Computed values

We ran HSE on BrOY (R-3m, #166) and found that its theoretical direct band gap is 5.36 eV.
When the lithium dysprosium titanium oxide LiDyTi2O6 (Pmc21, #26) is calculated with HSE (remark: 4f levels left out), the theoretical direct band gap is 4.97 eV.
When AsBi2NbO8 (I-4, #82) is calculated with HSE, the theoretical direct band gap is 4.56 eV.
We ran HSE on LiSi2N3 (Cmc21) and found that its theoretical direct band gap is 6.91 eV.
When the mercury tungsten oxide HgWO4 (I41/a, #88) is calculated with HSE, the theoretical direct band gap is 3.58 eV.
When the strontium bismuth indium oxide Sr2BiInO6 (R-3, #148) is calculated with HSE, the theoretical direct band gap is 1.94 eV.
We ran HSE on the mercury zirconium fluoride HgZrF6 (R-3, #148) and found that its theoretical direct band gap is 6.34 eV.
We ran HSE on As2CaMg5Sb2 (P-3m1, #164) and found that its theoretical direct band gap is 1.88 eV.
When ZnP2S3 (P3) is calculated with HSE, the theoretical direct band gap is 3.60 eV.
We ran HSE on 1T-ZrS2 (P-3m1) and found that its theoretical direct band gap is 2.39 eV.
We ran r2SCAN+D4 on AlTeBr3Cl4 (P3) and found that its theoretical direct band gap is 2.64 eV.
We ran HSE on the zirconium oxide ZrO2 (Pbcn, #60) and found that its theoretical direct band gap is 5.97 eV. Experimentally, ZrO2 (monoclinic, P21/c) has a smallest direct gap of 5.3 eV (electron energy loss spectroscopy).
When Br2GeLa2 (R-3m, #166) is calculated with HSE06+D3, the theoretical direct band gap is 0.82 eV and the density is 5.31 g/cm3.
When O13P4Pb3 (P-1, #2) is calculated with HSE, the theoretical direct band gap is 5.52 eV.
We ran HSE on tetragonal Ag2HgI4 and found that its theoretical direct band gap is 2.22 eV. Experiment gives Ag2HgI4 (I-4) a band gap of 2.45 eV (nanostructure, diffuse reflectance).
We ran HSE on the calcium hafnium oxide CaHfO3 (R3c, #161) and found that its theoretical direct band gap is 6.43 eV, its density is 6.79 g/cm3 and its decomposition energy ΔEd (compound minus competing phases) is 12 meV/atom.
We ran HSE on the silver indium rhodium fluoride Ag2InRhF8 (P2, #3) and found that its theoretical direct band gap is 3.44 eV.
When In3NbTe4 (I-43m) is calculated with HSE, the theoretical direct band gap is 1.26 eV.
When ilmenite-type GeMgO3 (R-3, #148) is calculated with HSE, the theoretical direct band gap is 6.15 eV, the density is 4.98 g/cm3 and the decomposition energy ΔEd (compound minus competing phases) is 14 meV/atom. In the lab, it shows a density of 4.97 g/cm³ (ilmenite). In the lab, GeMgO3 (Pbca) shows an optical gap of 5.68 eV (polycrystal, 295 K, diffuse reflectance).
We ran HSE on the rhodium vanadium oxide RhVO4 (I41md, #109) and found that its theoretical direct band gap is 1.37 eV.
When Nb3As2Se5 (I-43m) is calculated with HSE, the theoretical direct band gap is 1.68 eV, the density is 7.29 g/cm3 and the decomposition energy ΔEd (compound minus competing phases) is 60 meV/atom.
When Rb4BaAs2Se (I4/mcm) is calculated with r2SCAN+rVV10, the theoretical direct band gap is 1.11 eV.
We ran r2SCAN+rVV10 on AsF6Li (Fm-3m, #225) and found that its theoretical direct band gap is 6.44 eV.
When the bismuth magnesium telluride Bi2MgTe4 (R-3m, #166) is calculated with HSE, the theoretical direct band gap is 1.02 eV.
We ran HSE on the potassium beryllium arsenide KBeAs (Cmcm, #63) and found that its theoretical direct band gap is 1.88 eV, its density is 2.55 g/cm3 and its decomposition energy ΔEd (compound minus competing phases) is 24 meV/atom.
When cubic CaCl3K is calculated with HSE, the theoretical direct band gap is 6.35 eV, the density is 1.98 g/cm3 and the decomposition energy ΔEd (compound minus competing phases) is 49 meV/atom. As measured, CaCl3K (chlorocalcite (orthorhombic), Pnma) has a density of 2.16 g/cm³.
We ran r2SCAN+rVV10 on Au2CsPS4 (C2, #5) and found that its theoretical direct band gap is 2.34 eV.
When the silver iodide AgI (P63mc, #186) is calculated with HSE, the theoretical direct band gap is 2.53 eV. Experimentally, AgI (wurtzite, P63mc) has a band gap of 2.8 eV (300 K).
When BBe2F2O3Rb (R32, #155) is calculated with r²SCAN, the theoretical direct band gap is 6.77 eV. When it is measured, the optical gap is 8.18 eV (UV absorption edge).
When BaO6Sb2 (P-31m, #162) is calculated with HSE, the theoretical direct band gap is 4.99 eV.
We ran r2SCAN+U on Na2CrH2F8 (C2/m) and found that its theoretical direct band gap is 1.39 eV.
We ran r²SCAN on LaLi2SbTe4 (C2, #5) and found that its theoretical direct band gap is 1.01 eV.